DFT results

Crystal	Space group	System	Theory	Result	experimental value
GeSi₆C₇	#36	(010) surface	DFT (r2SCAN)	VBM depth below vacuum (semi-local functional) 5.44 eV; electron affinity (semilocal DFT) 2.92 eV	-
wz-AlGaN₂ (thickness t = 5 µm, doping N = 1.8 × 10¹⁶ cm⁻³)	-	-	DFT (PBEsol)	energy relative to the phase-separated binaries 7.9 meV per atom	-
samarium vanadate	#88	-	DFT (r2SCAN)	density 5.91 g/cc; ΔE vs. competing phases 21 meV per atom	-
Si, doped with 10^20 cm⁻³ Ga, grown at 800 °C	-	-	VASP (PBEsol with hybrid band edges)	base-10 logarithm of the hole concentration per cm³ 20.00; decimal logarithm of the compensation charge density in cm⁻³ 17.06; supersaturation (μ − μ_sat) 0.345 eV	-
rock-salt potassium iodide	-	-	r2SCAN+rVV10	calculated E_g (direct) 4.58 eV	optical gap = 5.8 eV (lowest absorption peak)
La2PtGe	Amm2	-	DFT (r2SCAN)	ΔE vs. competing phases 29 meV per atom; DOS(E_F) 0.39 per eV per atom	-
CeRaN₂	#166	-	DFT (r2SCAN)	magnetization M 0.00 μ_B/atom	-
Sc₅AuCu₄O₁₀	#166	-	DD-RSH-CAM	calculated DD-RSH-CAM band gap 3.99 eV	-